Within PET-OMat-S (machine-learned potential), the (10-10) surface plane of Zr3CoNi2Al3 (P-62m) (5.9 Å film) is found to have a surface energy γ of 1.9 J/m2.
Within r2SCAN, a neutral Rb self-interstitial (Rb(i)) in Rb3PoH (R-3m) (35-atom cell) (remark: doubtful: the moment doesn't fit the electron count, so bands are partly filled on this k-mesh) is found to have a total magnetization of the cell of 0.750 μB and a maximum local spin moment of 0.101 μB.
The (010) surface of CoAsS (Pmn21) (13.6 Å film) was studied in HISS (remark: doubtful: this k-mesh is coarse for a metal), where its E_vac − EF equals 4.8 eV.
Within r2SCAN, a neutral P vacancy defect (Vac(P)) (site 2 of 3) in Ga8P5Sb3 (R3) (32-atom cell, from the pure elements) is found to have an energy of formation of 1.6 eV.
Within r2SCAN, Mo incorporated on the Nb sublattice (Mo(Nb)) in Nb2Pd (Fmmm) (1 in 18) is found to have an electronic DOS in a window of about ±0.4 eV centered on the Fermi energy of 0.682 states/eV per atom.
Within LDA, Y3AuZn2AlGa2 (Amm2) (remark: doubtful: it includes the strain energy of another functional's geometry) is found to have an E_form of -0.6 eV/atom.
Ag4ZnIn2 (C2/m) was studied in PBEsol, where its minimum optical phonon frequency ω_min at the Γ point (imaginary modes negative) equals 37.76 cm⁻¹.
Ti4Ga5Sn (P4/m) was studied in HSE06, where its calculated bandgap equals 0.0 eV.
The (010) surface of SrCa2In2Ge (Cmcm) (17.5 Å film) was studied in HSE06 (remark: doubtful: it includes the strain energy of another functional's geometry), where its surface energy γ equals 0.4 J/m2.
Within BLYP, a neutral Ti self-interstitial (Ti(i)) in Ti5Co3 (P6_3/mcm) (32-atom cell) is found to have an electronic DOS in a window of about ±0.4 eV centered on the Fermi energy of 1.043 states/eV per atom.
Sc4Hf3TaN8 (R-3m) was studied in PBEsol, where its electronic DOS in a window of about ±0.4 eV centered on the Fermi energy equals 0.255 states/eV per atom.
Within r2SCAN, LaSc3O6 (R3) (remark: doubtful) is found to have a hole effective mass (harmonic mean over directions) of 2.221 mₑ.
Within BEEF-vdW, ZrMn6AlIn5 (P-6m2) is found to have a calculated bandgap of 0.0 eV.
Fe incorporated on the Cu sublattice (Fe(Cu)) in CuCr2Te4 (I4_1/amd) (1 in 4) was studied in PBEsol, where its substitutional energy equals 1.1 eV.
Within WC, the (110) surface plane of Pd5Sn (Cmme) (6.8 Å film) is found to have an electronic DOS in a window of about ±0.2 eV centered on the Fermi energy of 0.979 states/eV per atom.
Within r2SCAN, ScPtAl (Pnma) is found to have a unit cell dimension a of 6.454 angstrom, a b of 4.306 angstrom, a unit-cell edge length c of 7.538 angstrom, a crystal density of 8.466 g cm⁻³, an average nearest-neighbor distance of 2.598 angstrom and a minimum nearest-neighbour distance of 2.538 angstrom. As measured, it has a = 6.432 Å (Guinier powder X-ray diffraction, on the paper's own axes).